Calculated properties

Q: What does vdW-DF-cx give for a (010) slab of Mg2Be4P3N (Cm, #8) (slab thickness = 3.5 Å)?
A: The calculated E_g^dir is 2.533 eV.

Task: estimate the rev-vdW-DF2 result for an atomically thin sheet of SnGeSeTe (Pm, #6) (number of layers: 1) (remark: doubtful).
Answer: E_vac − E_CBM 4.36 eV

Task: estimate the PET-OMat-S (machine-learned potential) result for a neutral Gd-on-Li antisite defect (Gd_Li) in LiGdSe2 (R-3m, #166) (pure-element reservoirs, 28-atom supercell).
Answer: defect formation enthalpy ΔH_f -1.04 eV

Q: What does CHGNet 0.3.0 (machine-learned potential) give for beta-Sn (I41/amd, #141)?
A: The volume per atom is 30.1 Å3/atom.
Measurements on it find a volume of 27.05 Å³/atom (diffraction).

Task: estimate the DFT-LDA result for In2GaAlO6 (R3).
Answer: conduction-band effective mass 0.25 m_e

Q: What does DFT (PBE) give for P substituting for Se (next to 2 Hf and 1 Zr) in HfZrSe4 (P21/m) (12.5% P)?
A: The calculated HOMO-LUMO gap is 0.000 eV.

Q: What does rVV10 give for WMoO6 (Pm, #6) (remark: doubtful)?
A: The reciprocal of the direction-averaged inverse hole effective mass is 1.777 m_e.

Task: estimate the DFT (PBEsol) result for Ge substituting for B in calcite-type ScBO3 (R-3c) (1 in 8).
Answer: unit-cell edge length a 4.817 Å, lattice parameter c 15.18 Å, average of the 3 shortest interatomic distances from the doping site 1.800 Å and per-atom volume change ΔV/V_0 1.995 %

Q: What does DFT (PBEsol) give for PbSnSTe (Pmmn)?
A: The E_form is -0.43 eV atom⁻¹.

Q: What does BLYP+D3 give for Pb substituting for In in a sheet of InGaSSe (1 in 9) (remark: doubtful: the moment doesn't fit the electron count, so bands are partly filled on this k-mesh)?
A: The cell spin magnetic moment is 0.500 μ_B and the maximum site-projected spin moment is 0.112 μ_B.

Task: estimate the DFT (PBEsol) result for a (100) slab of LaYSi (I4/mmm, #139) (slab thickness = 6.7 Å).
Answer: mean nearest-neighbour distance 3.003 Å, film thickness (nucleus to nucleus) 5.371 Å and separation of the closest pair of atoms 2.852 Å

Q: What does PBEsol+D3(BJ) give for alpha-As?
A: The calculated electronic band gap is 0.00 eV.
As measured, As (grey amorphous) has a band gap of 1.2 eV (300 K).